Calculations on LiGaO2 (Pna21) with GGA-PBE yield a V/N of 11.2 Å^3/atom. As measured, it has a volume of 10.75 Å³/atom (diffraction).
With r²SCAN, we obtain for iron vanadate (P3₁21, #152) a largest atomic magnetic moment of 3.65 μB, a volume magnetization μ0M of 0.00 T and an energy by which FM order is favored over the best competing order of -33 meV per magnetic atom. As measured, FeVO4 (P-1) has an ordered moment of 4.51 μB (for Fe, the largest of three sites, along the ellipse's major axis, at 2 K, by neutron diffraction).
With r²SCAN, we obtain for NaBaFe2O6 (P1) an E_form of -1.75 eV per atom.
With r²SCAN, we obtain for Na₂O₁₂P₄Pb (P4/nbm, #125) a V/N of 12.9 Å^3/atom.
Calculations on Pb₃S₃Zr₂ (P6̄m2, #187) (no spin) with r²SCAN yield a density of 7.69 g/cm3, an atomization energy per atom of 4.67 eV per atom and a total DOS at the Fermi energy of 0.648 per eV per atom.
With r²SCAN+U+rVV10, we obtain for FeLaNaO₄ (P4/nmm, #129) a density of 5.25 g/cm3, an energy above the convex hull of competing phases of 89 meV atom⁻¹ and a total DOS at the Fermi energy of 0.27 per eV per atom.
Calculations on cubic spinel cobalt ferrite with r²SCAN yield a net magnetization of 0.97 μ_B/atom. In the lab, it shows a saturation moment per atom of 0.529 μB (inverse spinel, extrapolated to 0 K).
With r²SCAN+D4, we obtain for As4O4F12 (C222) a net magnetization of 0.00 μ_B/atom.
Calculations on Cs₃F₇Ge (Pm3̄m, #221) with HSE yield a calculated Eg^dir of 7.53 eV.
Calculations on Ag₂O₄Sr (I4₁/a, #88) with r²SCAN yield an E_form of -1.09 eV per atom.
With HSE, we obtain for β-B₄Dy₂O₉ (remark: 4f levels left out) a calculated Eg^dir of 7.57 eV.
Calculations on uranyl bromide (Pnma, #62) with r²SCAN yield an E_form of -2.38 eV per atom. When UO2Br2 (phase not stated) is measured, the formation enthalpy is -276.6 kcal/mol (298 K).